Computed values

compound, space group, system, experiment, theory, remark, result
triclinic HfZrPdS6, "P1, #1", +1% biaxial strain in the (010) plane, -, r²SCAN, -, calculated energy gap 1.03 eV
cubic CoNi5Te8, "F-43m, #216", -, -, GGA-PBEsol, -, cell volume per atom 20.8 Å3/atom
monoclinic MgGeO3, "P21/m, #11", -3% uniaxial strain along [010], -, rev-vdW-DF2, -, electron band mass 0.37 m₀
triclinic C6H8Al2O4, "P-1, #2", -, -, rVV10, -, calculated energy gap 2.80 eV
monoclinic Cs4PtO4, "C2/m, #12", -, -, LDA, -, mean density of states in a window of roughly ±0.2 eV centred on EF 1.271 states/eV per atom
monoclinic Cu2ZnGeSe4, "C2, #5", -, -, GGA-PBEsol, -, configurational energy (I-42m ordering taken as zero) -5.180 meV atom⁻¹
tetragonal NdPd2Sn2, "I4/mmm, #139", -, -, PET-OMat-S (machine-learned potential), without LO-TO splitting, ω_max(Γ) 184 cm^-1
tetragonal MoRhNiAg, "P4mm, #99", -, -, HSE, doubtful: it includes the strain energy of another functional's geometry, ΔHf 0.35 eV per atom
layered perovskite K2SrTa2O7, -, -, volume = 14.42 Å³/atom (diffraction), optB88-vdW, -, cell volume per atom 14.5 Å3/atom
monoclinic C4H6, "C2/m, #12", -0.75% biaxial strain in the (001) plane, -, HSE06+D3(BJ), doubtful, mh* (harmonic average over directions) 1.252 m₀
cubic K, "Im-3m, #229", -, -, GGA-PBEsol, -, mean density of states in a window of roughly ±0.2 eV centred on EF 0.723 states/eV per atom; average Fermi velocity 8.386 10⁵ m/s
tetragonal HfPd2Cu, "P4/mmm, #123", -, -, BEEF-vdW, -, cell volume per atom 16.3 Å3/atom
tetragonal ZrNbMn2, "I41/amd, #141", spins ferromagnetic, -, BEEF-vdW, -, mean density of states in a window of roughly ±0.4 eV centred on EF 0.863 states/eV per atom; spin polarization near the Fermi level -16.72 %; maximum spin magnetic moment on a single atom 0.255 μB
tetragonal SrLa2Te2F4, "I4/mmm, #139", -, -, OFR2, -, cell volume per atom 20.5 Å3/atom
Cu2SnTe3, Imm2, -, "Cu2SnTe3 (phase not stated): formation enthalpy = -118.7 kJ/mol (298 K, EMF)", r²SCAN, -, ΔHf -0.17 eV per atom
monoclinic CrPt5, "Pm, #6", +1.2% uniaxial strain along [010], -, PET-OMat-S (machine-learned potential), -, strain-induced change in total energy 1.426 meV atom⁻¹; uniaxial stress (tension positive) 2.509 GPa
Li8Sn, I4/mmm, -, -, r²SCAN, -, density ρ 1.665 g cm⁻³; lattice parameter a 8.683 Å; c 4.609 Å
orthorhombic Co5Ni3, "Cmmm, #65", +0.75% uniaxial strain along [100], -, r²SCAN, -, magnetic moment 1.40 μ_B/atom
C2N2Se3, Pnma, -, -, r2SCAN+D3(BJ), -, electron band mass 0.72 m₀
tetragonal RbKHfCl6, "I-4, #82", -, -, r²SCAN, doubtful, electron band mass 2.11 m₀
trigonal In2AlN2As, "P3m1, #156", -, -, BEEF-vdW, -, mean density of states in a window of roughly ±0.4 eV centred on EF 0.262 states/eV per atom
ordered PtS0.5Se1.5, -, "2D sheet, on the lattice of Ge2SSe3", -, LDA, doubtful, IP 5.95 eV
WMoSe4, P-6m2, P-6m2 order with 50% unlike pairs, -, rev-vdW-DF2, -, cell volume per atom 20.6 Å3/atom
cubic Rb2SiH6, "Fm-3m, #225", "-3% biaxial strain in the (111) plane, other dimensions held", -, HSE, -, avg. NN distance rNN 1.873 Å; shortest Rb nearest-neighbour distance 2.825 Å; maximum first-shell bond length around rubidium 2.886 Å
tetragonal Ti4CoCu, "P4/mmm, #123", -, -, r2SCAN+SOC, -, magnetic moment 0.11 μ_B/atom
orthorhombic NaCa2Ga4, "Immm, #71", "-2.25% biaxial strain in the (100) plane, other dimensions held", -, r²SCAN, -, mean density of states in a window of roughly ±0.2 eV centred on EF 0.373 states/eV per atom; ⟨σ∥⟩ (tension positive) -3.058 GPa
rhombohedral LaCrS3, "R-3, #148", -, -, LDA, -, calculated energy gap 0.41 eV
rhombohedral Sc4PtNi2Al, "R-3m, #166", -, -, MACE-MPA-0 (machine-learned potential), -, ΔHf -0.67 eV per atom
rhombohedral MgTi2C, "R3m, #160", -, -, GGA-PBEsol, -, lowest zone-center optical phonon frequency (negative if imaginary) 114.1 cm^-1
monoclinic FrInCu2S2, "C2/m, #12", -, -, GGA-PBEsol, -, density ρ 5.031 g cm⁻³; avg. NN distance rNN 2.509 Å; lattice parameter a 9.899 Å; b-axis lattice constant 5.053 Å; c 7.534 Å; conventional unit cell angle β 112.1 degrees
AgSbSe, Pnma, "+1.6% uniaxial strain along [001], other dimensions held", -, GGA-PBEsol, -, strain-induced change in total energy 1.356 meV atom⁻¹; uniaxial stress (tension positive) 0.974 GPa
monoclinic C4H9Cl2F3O3PSeSb, "P21/c, #14", on the lattice of C4H9Cl2F3O3PSSb, -, r2SCAN+D3(BJ), without LO-TO splitting, ω_max(Γ) 3179 cm^-1